Computed values

Q: What does r2SCAN meta-GGA give for a chlorine substitutional on tellurium in a sheet of HfS$_2$Te (25% Cl)?
A: The density of states within about 0.4 eV of the Fermi level is 0.140 states/eV per atom.

Q: What does GGA-PBEsol give for the (11$\bar{2}$0) surface of rhombohedral BiAs (bismuth arsenide) in R3m (16.7 Å film)?
A: The electron affinity is 4.47 eV.

Q: What does MACE-MPA-0 (machine-learned potential) give for hexagonal Ga$_3$In$_2$Sc$_3$ in P$\bar{6}$m2?
A: The elastic constant C44 is 38.58 GPa.

Task: estimate the GGA-PBEsol result for a platinum substitutional on copper in khatyrkite (Al$_2$Cu) (25% Pt).
Answer: density of states within about 0.4 eV of the Fermi level 0.337 states/eV per atom

Q: What does r²SCAN+rVV10 give for a (100)-oriented orthorhombic In$_2$STe surface in Pmn2$_1$ (6.3 Å film)?
A: The electron affinity is 4.78 eV.

Task: estimate the GGA-PBEsol result for monoclinic Al$_2$CdSb$_4$Sn in Cm.
Answer: lowest optical phonon at the zone centre (negative if imaginary) 24.87 cm⁻¹

Q: What does DFT-LDA give for a sheet of monoclinic Hf$_3$S$_8$Ti in P2/m (1 layer) (remark: doubtful: it includes the strain energy of another functional's geometry)?
A: The energy of formation is -1.67 eV per atom.

Q: What does rev-vdW-DF2 give for monoclinic Br$_3$I$_3$K$_2$Li$_3$Tl in Cm (remark: doubtful: it includes the strain energy of another functional's geometry)?
A: The energy of formation is -1.58 eV per atom.

Task: estimate the GGA-PBE result for the (100) surface of RhO2 in P42/mnm (11.2 Å film).
Answer: density of states within about 0.2 eV of the Fermi level 0.852 states/eV per atom

Q: What does DFT-LDA give for monoclinic AgCu$_2$Sn in P2$_1$/m?
A: The lattice constant a is 4.841 Å, the lattice constant b is 4.346 Å, the lattice constant c is 5.628 Å and the β of the conventional cell is 91.89 °.

Task: estimate the GGA-PBE result for the (11-20) surface of InAlN2 in P3m1 (8.3 Å film) (remark: doubtful: it includes the strain energy of another functional's geometry).
Answer: surface energy 1.30 J/m²

Task: estimate the PBE+D3(BJ) result for a sheet of Bi2Te2Se in R-3m (1 layer).
Answer: electron affinity 4.44 eV

Experimentally, FeCl2 (R-3m) has a volume of 21.91 Å³/atom (diffraction).
Task: estimate the rev-vdW-DF2 result for 1T-iron(II) chloride in P$\bar{3}$m1.
Answer: volume 20.3 Å³ per atom

Task: estimate the PET-MAD-S 1.6 (machine-learned potential) result for monoclinic F$_8$GeSn$_3$ in C2.
Answer: volume 17.5 Å³ per atom

Task: estimate the PET-OMAD-S (machine-learned potential) result for a sheet of monoclinic MoS$_4$Sn in Cm (1 layer) (remark: doubtful: it includes the strain energy of another functional's geometry).
Answer: energy of formation -0.37 eV per atom

Task: estimate the GGA-PBE result for a neutral manganese vacancy defect in a sheet of MnPS$_3$ (manganese thiophosphate) (30-atom cell) (remark: not the ground state).
Answer: net spin moment of the cell 23 μB and largest spin moment on one atom 4.076 μB

Q: What does GGA-PBEsol give for the (001) surface of galena (lead sulphide) (14.7 Å film)?
A: The surface energy is 0.26 J/m².

Task: estimate the DFT-LDA result for monoclinic GeMg$_2$N$_4$Si in P2$_1$.
Answer: calculated band gap 3.62 eV

Experimentally, bulk CdZnSe2 (alloy, F-43m) has a band gap of 2.1 eV (experimental value quoted from Adachi's 2009 compilation).
Q: What does HSE06@PBE give for the (11-20) surface of CdZnSe2 in P3m1 (8.3 Å film)?
A: The calculated smallest direct gap is 2.661 eV.

Q: What does GGA-PBEsol give for Cd substituting for Li (9-fold site) in hexagonal Li3Sb in P63/mmc (1 in 18)?
A: The lattice constant a is 4.656 Å, the lattice constant c is 8.260 Å, the mean distance from the doped site to its 9 nearest neighbours is 2.944 Å and the change in volume per atom is 0.586 %.

Task: estimate the revPBE+D3(BJ) result for a sulfur substitutional on arsenic in GaAs (gallium(III) arsenide) (1 in 16).
Answer: calculated gap between filled and empty levels 0.000 eV

Q: What does PBEsol+D3(BJ) give for Cu2Se in Cmcm?
A: The density of states within about 0.4 eV of the Fermi level is 0.100 states/eV per atom.

Task: estimate the rev-vdW-DF2 result for a neutral niobium vacancy defect in tetragonal C$_2$HfNb in P4/mmm (32-atom cell, from the pure elements) (remark: doubtful: it includes the strain energy of another functional's geometry).
Answer: defect formation energy 6.21 eV

Q: What does PBE+D3(BJ) give for N substituting for S (next to 3 Hf) in HfNbS4 in P-3m1 (25% N)?
A: The density of states within about 0.4 eV of the Fermi level is 0.539 states/eV per atom.